Computed values

compound & space group & case & lab value & theory & remark & result \\
\hline
GeSb2Te4 & R3m & - & - & TPSS & doubtful: it includes the strain energy of another functional's geometry & relative energy vs. the I-4m2 polymorph -97.05 meV/atom \\
GeC & - & sheet & - & DFT (PBEsol) & - & a-axis length 3.234 Å; average nearest-neighbor distance 1.867 Å; separation of the outermost nuclei along the surface normal 0.000 Å; shortest bond length from Ge to its first coordination sphere 1.867 Å; first-shell Ge bond distance (max.) 1.867 Å \\
InGaAsSb & P3m1 & (10-10) biaxial strain, ε = +1.6% & - & PBE+D3(BJ) & - & DOS within ~0.2 eV of E$_{F}$ 0.102 states/eV per atom \\
Sr$_{2}$InMnO$_{5}$F & Pmmm & - & - & HSEsol & not the ground state & magnetic moment 0.3 μ_B/atom \\
MoReS$_{3}$Te & P3m1 & - & - & DFT (PBE) & - & computed band gap 0.0 eV \\
BaSrHfTiO$_{6}$ & Pmmm & -2% [001] uniaxial strain & - & PBE+U & - & mean atomic volume 14 Å³ per atom \\
CoTiAl$_{2}$ & R3m & - & - & PET-OMat-S (machine-learned potential) & - & shear modulus (VRH average) 18.09 GPa; Hill-averaged Young's modulus 51.31 GPa; c$_{11}$ 115.5 GPa; c$_{12}$ 93.69 GPa; c$_{13}$ 81.96 GPa; c$_{33}$ 222.3 GPa \\
Sc$_{2}$TaBiN$_{4}$ & P-6m2 & - & - & DFT (PBE) & - & ρ 8.996 g/cm3; average nearest-neighbor distance 2.262 Å; a-axis length 3.188 Å; cell parameter along the c axis 11.24 Å; ⟨d⟩ from the Bi site to its 6 NNs 2.559 Å \\
diamond-cubic germanium & Fd-3m & - & shear modulus = 54.5 GPa (isotropic aggregate from single-crystal elastic constants), Young's modulus = 132 GPa, C11 = 128.4 GPa (single crystal, 298 K, adiabatic), C12 = 49.4 GPa (298 K), C44 = 67 GPa (diamond, single crystal), Poisson's ratio = 0.28 & DFT (PBE) & - & shear modulus (VRH average) 44.21 GPa; Hill-averaged Young's modulus 106.5 GPa; c$_{11}$ 104.5 GPa; c$_{12}$ 37.86 GPa; c$_{44}$ 53.40 GPa; Poisson's ratio (Hill) 0.205 \\
L12 Fe3Pt & Pm-3m & -2% uniaxial strain along [001] & unstrained Fe0.75Pt0.25 (alloy, Fm-3m): saturation moment per atom = 2.02 μB (experiment) & DFT-LDA & - & magnetic moment 1.9 μ_B/atom \\
BaLa$_{2}$ZrO$_{6}$ & P2$_{1}$/c & - & - & HSE06@PBE & - & computed band gap 4.0 eV \\
Si$_{3}$Ge$_{2}$Sn & P3m1 & (0001) biaxial strain, ε = +0.5% & - & WC & doubtful: the gap is so narrow that the bands may be crossed or inverted & computed minimum direct energy gap 0.122 eV \\
Os$_{4}$GeSi$_{3}$ & R3 & (11-20) biaxial strain, ε = -1.5% & - & MACE-MPA-0 (machine-learned potential) & - & mean atomic volume 14 Å³ per atom \\
α-quartz silicon(IV) oxide & - & - & volume = 12.57 Å³/atom (diffraction) & DFT (PBEsol) & - & mean atomic volume 13 Å³ per atom \\
hcp metallic silver & - & (0001) biaxial strain, ε = -3% & - & r2SCAN meta-GGA & doubtful & total energy per atom referenced to zero strain 18.85 meV/atom \\
Cs$_{2}$LiMn$_{3}$F$_{12}$ & R-3m & - & - & PBE+U & - & mean atomic volume 16 Å³ per atom \\
MnFePd$_{3}$Ni$_{3}$ & P4mm & - & - & DFT (PBEsol) & - & mean atomic volume 13 Å³ per atom \\
SiPCl & P1 & -0.8% [001] uniaxial strain & - & r²SCAN+D3(BJ) & - & first-shell Si bond distance (max.) 2.135 Å; strain averaged over the two transverse directions 0.126 % \\
rock-salt SiC & Fm-3m & - & SiC (3-layer polytype, F-43m): highest zone-centre phonon = 795 cm⁻¹ (Raman) & non-SCC DFTB (tight binding) & without LO-TO splitting & top zone-centre optical mode 836 cm-1 \\
arsenic & - & sheet, both in-plane lattice constants changed by +1% & - & DFT (PBEsol) & - & E$_{vac}$ − E$_{VBM}$ 4.1 eV \\
HfRuSi2 & Pmma & - & - & SevenNet-l3i5 (machine-learned potential) & - & lowest optical phonon frequency at Γ (imaginary shown as negative) 20.82 cm-1 \\
matlockite PbFCl & - & - & formation enthalpy = -534 kJ/mol (tetragonal) & DFT (PBE) & - & formation enthalpy -1.8 eV atom⁻¹ \\
CdSn$_{2}$GeO$_{4}$ & Cm & at 2 GPa & - & rev-vdW-DF2 & - & computed minimum direct energy gap 0.812 eV \\
Tl$_{6}$TeO$_{6}$ & R-3 & +0.75% [1-100] uniaxial strain & - & PET-OMat-S (machine-learned potential) & - & mean atomic volume 24 Å³ per atom \\
CrTi$_{2}$HfN$_{4}$ & Pmmm & (001) biaxial strain, ε = -2% & - & DFT (PBEsol) & - & a-axis length 2.965 Å; unit-cell parameter b 4.209 Å; cell parameter along the c axis 6.034 Å; ρ 8.429 g/cm3; average nearest-neighbor distance 2.064 Å; shortest bond length from Ti to its first coordination sphere 2.049 Å \\
Pb$_{2}$Ge$_{5}$C & P3m1 & - & - & DFT (PBEsol) & - & mean atomic volume 24 Å³ per atom \\
PbTiO2S & P4/mmm & - & - & r2SCAN meta-GGA & - & formation enthalpy -2.0 eV atom⁻¹ \\
Ag$_{2}$ZnPbS$_{4}$ & I-42m & - & - & r2SCAN meta-GGA & doubtful & DOS within ~0.2 eV of E$_{F}$ 0.184 states/eV per atom \\
In2TeS & P4/mmm & - & - & DFT (PBEsol) & - & a-axis length 4.185 Å; cell parameter along the c axis 5.889 Å; ρ 6.267 g/cm3; average nearest-neighbor distance 2.945 Å \\
CoB & Cmcm & +2.4% uniaxial strain along [100], other dimensions held & - & PET-OMat-S (machine-learned potential) & - & total energy per atom referenced to zero strain 5.201 meV/atom; uniaxial stress (tension positive) 8.779 GPa \\
RbOs2O6 & Fd-3m & - & - & DFT (PBE) & - & DOS within ~0.4 eV of E$_{F}$ 0.604 states/eV per atom \\
Cu$_{6}$ZnGe & P-6m2 & -1% [0001] uniaxial strain & - & DFT-LDA & - & DOS within ~0.2 eV of E$_{F}$ 0.302 states/eV per atom \\